Calculated properties

formula & symmetry & system & theory & volume [Å³/atom] & expt. \\
\hline
Hf2Nb2Cu & I4/mmm & - & r2SCAN+SOC & 18.2 & - \\
Ca$_{4}$TeSI$_{2}$ & P2/m & - & HSE06 & 30.3 & - \\
PdSrH$_{4}$ & Immm & - & LDA & 11.4 & - \\
Zn$_{2}$STe & P$\bar{4}$m2 & under uniaxial strain of -1.6% in the [001] direction & PET-OMAD-S+D3(BJ) (machine-learned potential) & 22.5 & - \\
La2Co2AlSi & P4mm & - & MACE-MPA-0 (machine-learned potential) & 20.9 & - \\
LaSc & P$\bar{3}$m1 & - & r2SCAN-L & 30.6 & - \\
ZnY2F8 & C2/m & - & r2SCAN+D3(BJ) & 13.0 & - \\
PtAu & Pmmn & - & HSE06 & 16.3 & - \\
Zn$_{2}$Cu$_{2}$LaB & P4/mmm & - & PBEsol & 15.4 & - \\
NaNCO & R3m & under 2.5 GPa & PBEsol & 13.0 & NaNCO (R3m) at ambient pressure: volume = 13.93 Å³/atom (diffraction) \\
GeSn$_{5}$C$_{2}$ & R3m & - & optPBE-vdW & 23.2 & - \\
Ge$_{3}$S$_{4}$Se$_{2}$ & P3m1 & - & r2SCAN+D3(BJ) & 20.8 & - \\
InLuY$_{2}$Mg$_{2}$ & P$\bar{3}$m1 & (0001)-plane biaxial strain: -0.75% & PET-OMAD-S (machine-learned potential) & 25.1 & - \\
half-Heusler PdYSb & F$\bar{4}$3m & - & r²SCAN & 23.7 & - \\
ZrTe & P$\bar{6}$m2 & - & GAM & 23.8 & volume = 23.68 Å³/atom (diffraction) \\
ScZrRu2 & I4/mmm & - & vdW-DF2 & 18.0 & - \\
Zr$_{2}$Hf$_{2}$O & P$\bar{3}$m1 & - & HSE12s & 18.8 & - \\
SnPt$_{5}$ & C2/m & - & r2SCAN-L & 16.4 & - \\
HgInCl & F-43m & - & PBEsol & 30.3 & - \\
GeGa$_{2}$O$_{4}$ & Ama2 & (010)-plane biaxial strain: +1% & MACE-MPA-0 (machine-learned potential) & 15.6 & - \\
IrGe & P4/nmm & - & MACE-MPA-0 (machine-learned potential) & 15.5 & IrGe (Pnma): volume = 15.37 Å³/atom (diffraction) \\
TiNb2Al & P42/mmc & - & PBEsol & 16.7 & - \\
AlScY$_{2}$O$_{6}$ & C2/m & - & SevenNet-0 (machine-learned potential) & 11.6 & - \\
PtZrHfSe$_{6}$ & P3m1 & - & r2SCAN+rVV10 & 24.1 & - \\
Al$_{2}$Y & P6$_{3}$/mmc & - & HSEsol+SOC & 19.9 & - \\
Cu3PS4 & Pmn21 & -0.8% biaxial strain in the (001) plane & PET-MAD-S 1.6 (machine-learned potential) & 17.0 & unstrained Cu3PS4 (Pmn21): volume = 17.52 Å³/atom (diffraction) \\
Hf$_{4}$N & Pm$\bar{3}$m & - & PBEsol & 17.6 & - \\
Sn$_{6}$SiC & P3m1 & - & r²SCAN & 28.3 & - \\
AlTa$_{3}$C$_{2}$ & P6$_{3}$/mmc & under uniaxial strain of +1.5% in the [0001] direction & PET-OMAD-S (machine-learned potential) & 13.1 & unstrained AlTa3C2 (P63/mmc): volume = 13.32 Å³/atom (293 K, diffraction) \\
alpha-Zr$_{2}$N$_{2}$S & - & under uniaxial strain of -1.6% in the [0001] direction & PBEsol & 14.1 & unstrained Zr2N2S (P-3m1): volume = 14.43 Å³/atom (diffraction) \\
Ga$_{2}$In$_{2}$PSb$_{3}$ & Cm & under 1.5 GPa & PBEsol & 28.3 & - \\
HfSeS$_{4}$ & P$\bar{1}$ & - & rVV10 & 22.5 & - \\